Simulation summary

## rock-salt strontium sulfide
r²SCAN+D4 results
volume: 27.4 Å³/atom
experimental value: volume 27.27 Å³/atom (diffraction)

## BaLa2In2Se7 in Pbam
optB88-vdW results
volume: 28.0 Å³/atom

## Ag2Cs2S4Ti in P42/mcm, no. 132
DFT-HSE06 results
volume: 28.7 Å³/atom
experimental value: volume 27.35 Å³/atom (153 K, diffraction)

## RbBi2 in Fd-3m
AM05 results
volume: 36.1 Å³/atom

## 2H-tin disulfide
r²SCAN+rVV10 results
volume: 23.1 Å³/atom

## PbTe3Tl4 in I4/mcm, no. 140
r²SCAN+D4 results
volume: 32.8 Å³/atom
experimental value: volume 31.96 Å³/atom (diffraction)

## Tl3VS4 in I-43m
PBE0 results
volume: 27.8 Å³/atom
experimental value: volume 26.41 Å³/atom (diffraction)

## KS4SiYb in P21, no. 4
PBE0 results
volume: 24.8 Å³/atom
experimental value: volume 24.10 Å³/atom (298 K, diffraction)

## calcite-type cobalt carbonate
DFT (LDA) results
volume: 8.4 Å³/atom
experimental value: volume 9.37 Å³/atom (diffraction)

## CeIn3 in Pm-3m, no. 221
PBE0 results
volume: 26.3 Å³/atom
experimental value: volume 25.80 Å³/atom (diffraction)

## Heusler GeMnRh2 in Fm-3m, no. 225
DFT (LDA) results
volume: 13.0 Å³/atom

## h-yttrium manganite in P63cm, no. 185
DFT-r2SCAN results
volume: 12.4 Å³/atom
experimental value: volume 12.52 Å³/atom (200 K, diffraction)

## rhenium trichloride (ReCl3) in R-3m, no. 166
revPBE+D3 results
volume: 25.0 Å³/atom
experimental value: volume 26.13 Å³/atom (diffraction)

## double perovskite cesium sodium iron chloride
revTPSS results
volume: 28.3 Å³/atom
experimental value: volume 27.64 Å³/atom (300 K, diffraction)

## orthorhombic lithium thioindate
LAK results
volume: 23.4 Å³/atom
experimental value: volume 22.43 Å³/atom (diffraction)

## cesium bismuth bromide (Cs3Bi2Br9) in P-3m1, no. 164
DFT-PBE results
volume: 42.2 Å³/atom
experimental value: volume 38.79 Å³/atom (diffraction)

## ThCr2Si2-type As2BaPd2
r²SCAN+rVV10 results
volume: 20.9 Å³/atom

## MnB4 in P21/c
r²SCAN0 results
volume: 7.1 Å³/atom
experimental value: MnB4 (C2/m): volume 7.33 Å³/atom (diffraction)

## alpha-thallium
r²SCANh results
volume: 29.8 Å³/atom
experimental value: volume 28.57 Å³/atom (297 K, diffraction)

## monoclinic Al13Fe4
r²SCAN+rVV10 results
volume: 14.0 Å³/atom

## BaHgSe2 in Pmc21, no. 26
BLYP results
volume: 34.9 Å³/atom
experimental value: volume 30.76 Å³/atom (153 K, diffraction)

## fcc copper
RPBE results
volume: 12.4 Å³/atom
experimental value: volume 11.81 Å³/atom (diffraction)

## cesium metavanadate (CsVO3) in Pbcm, no. 57
r²SCAN+D3 results
volume: 18.9 Å³/atom
experimental value: volume 19.11 Å³/atom (diffraction)

## cubic rubidium hexabromostannate
DFT-PBEsol results
volume: 33.5 Å³/atom